monoclinic Al2ClCuSe3 (Cm) / DFT (LDA) / atomic volume: 22.7 Å^3/atom
monoclinic CsI2 (C2/m) / DFT (LDA) / atomic volume: 47.4 Å^3/atom
ScAlN2 (P4/nmm) / DFT (LDA) / atomic volume: 9.6 Å^3/atom
cubic SnTa (P2_13) / r2SCAN+SOC / atomic volume: 19.9 Å^3/atom
monoclinic Ag2BaS2SnTe2 (C2) / DFT (LDA) / atomic volume: 27.1 Å^3/atom
monoclinic Ca4NbP6Ta (C2) / DFT-r2SCAN / atomic volume: 25.9 Å^3/atom
trigonal Hf2N3Na (P-3m1) / DFT-r2SCAN / atomic volume: 12.6 Å^3/atom
cubic Li3Sb (Fm-3m) / DFT-r2SCAN / atomic volume: 17.5 Å^3/atom [observed: volume = 17.64 Å³/atom (diffraction)]
trigonal ordered NbS0.75Se1.25 (P3m1), +2.4% uniaxial strain along [1-100] / r2SCAN+D3(BJ) / atomic volume: 21.5 Å^3/atom
NiAs-type NiTe (P6_3/mmc) / DFT-r2SCAN / atomic volume: 18.3 Å^3/atom [observed: volume = 18.15 Å³/atom (diffraction)]
ε-InSe / PET-MAD-S 1.6+D3(BJ) (machine-learned potential) / atomic volume: 29.3 Å^3/atom
brownmillerite In2O5Sr2 (Ima2), +2% uniaxial strain along [001] / DFT-PBEsol / atomic volume: 15.6 Å^3/atom [observed: unstrained In2O5Sr2 (Ima2): volume = 15.46 Å³/atom (diffraction)]